DFT-PBE predicts that the rutile germania (100) surface (P42/mnm) (8.9 Å thick film) has an ionization energy of 8.20 eV.
When Mg0.5Zn0.5O (alloy, P63mc) is measured, the band gap is 4.5 eV (film). DFT-PBEsol predicts that the ordered Mg0.5Zn0.5O (110) surface (P4/mmm) (10.5 Å thick film) has a calculated VBM–CBM gap of 1.49 eV.
RPBE gives Co4HfZrSi4 (C2/m) (remark: doubtful: it includes the strain energy of another functional's geometry) an E_form of -0.71 eV atom⁻¹.
DFT-PBE predicts that the Ga2AlSb3 (11-20) surface (P3m1) (8.6 Å thick film) has an ionization energy of 4.63 eV.
RPBE+D3 predicts that the Al3P2As (11-20) surface (P3m1) (3.9 Å thick film) has a calculated smallest direct gap of 2.326 eV.
DFT-PBEsol gives RuNiSi2 (P21) a compression modulus of 232 GPa.
PBEsol+SOC gives a film with its surfaces parallel to the (001) planes of ScAu2 (thickness: approx. 13 Å) a density of states within about 0.2 eV of the Fermi energy of 0.565 states/eV per atom.
optB88-vdW gives gallium on the germanium site (GaGe) (next to 6 Ge, 2 Ti and 4 W) in WTiGe2 (Pmm2) (Ga doping level: 6.25%) a density of states within about 0.4 eV of the Fermi energy of 0.481 states/eV per atom.
PET-MAD-S 1.6 (machine-learned potential) predicts that silver aluminum telluride (P3m1) has a lowest zone-centre optic mode frequency (negative when imaginary) of 31.62 1/cm.
DFT-PBEsol predicts that InGa3Al2P2As4 (P1) has a D_calc of 4.514 g/cm³, a nearest-neighbor distance averaged over all atoms of 2.409 Å, a unit-cell parameter a of 6.927 Å, a length of lattice vector b of 6.928 Å, a cell parameter along the c axis of 6.934 Å and a mean In–neighbor distance (4 nearest neighbors) of 2.578 Å.
hybrid DFT (HSE06) gives the ordered Zr0.5Ti0.5O2 (100) surface (I-4m2) (7.8 Å thick film) an ionization energy of 7.81 eV.
PET-OMat-S (machine-learned potential) gives a neutral Si vacancy in ZrSiO4 (I41/amd) (36-atom cell, from the pure elements) an E_form of 14.61 eV.